Q: What does DFT (r2SCAN) give for a neutral Zn vacancy (V(Zn)) (site 5 of 5) in MgZn5S3Te3 (#6) (24-atom cell)?
A: The computed widest gap near the Fermi level is 1.475 eV and the computed gap between filled and empty levels is 0.000 eV.

Q: What does hybrid DFT (HSE06) give for a neutral O vacancy (V(O)) (next to 1 Ti) in Pb2ZrTiO6 (#107) (30-atom cell)?
A: The computed widest gap near the Fermi level is 1.392 eV and the computed gap between filled and empty levels is 1.017 eV.

Q: What does DFT (r2SCAN) give for a neutral P vacancy (V(P)) in In4AsP3 (#215) (32-atom cell) (remark: doubtful)?
A: The computed widest gap near the Fermi level is 0.338 eV.

Task: estimate the DFT (PBE) result for a substitutional Cl impurity at the O site (Cl(O)) in BaPbAlTaO6 (#119) (1 in 18).
Answer: computed widest gap near the Fermi level 3.005 eV and computed gap between filled and empty levels 0.000 eV

Q: What does WC give for a neutral Zn vacancy (V(Zn)) in LaZnPO (#129) (under -2.4% of biaxial strain in the (001) plane (on the ordered crystal's own axes), 32-atom cell)?
A: The computed widest gap near the Fermi level is 1.001 eV and the computed gap between filled and empty levels is 0.000 eV.
In the lab, undoped LaZnPO (P4/nmm) shows a band gap of 1.5 eV (approximate).

Task: estimate the HSE06@PBE result for MgZnGe2O6 (#146).
Answer: computed widest gap near the Fermi level 4.867 eV and computed gap between filled and empty levels 4.867 eV

Task: estimate the rVV10 result for WMoSe4 (#187).
Answer: computed widest gap near the Fermi level 0.847 eV and computed gap between filled and empty levels 0.847 eV
Measurements on Mo0.5W0.5Se2 (monolayer, P63/mmc) find an optical gap of 1.57 eV (monolayer, 300 K, photoluminescence).

Task: estimate the hybrid DFT (HSE06) result for a neutral native N interstitial (N(i)) in w-BN (#186) (36-atom cell).
Answer: computed widest gap near the Fermi level 3.005 eV, computed gap between filled and empty levels 1.234 eV, net spin moment of the cell 1 μB and largest spin moment on one atom 0.331 μB
In the lab, undoped BN (phase not stated) shows a band gap of 6.4 eV (300 K, indirect).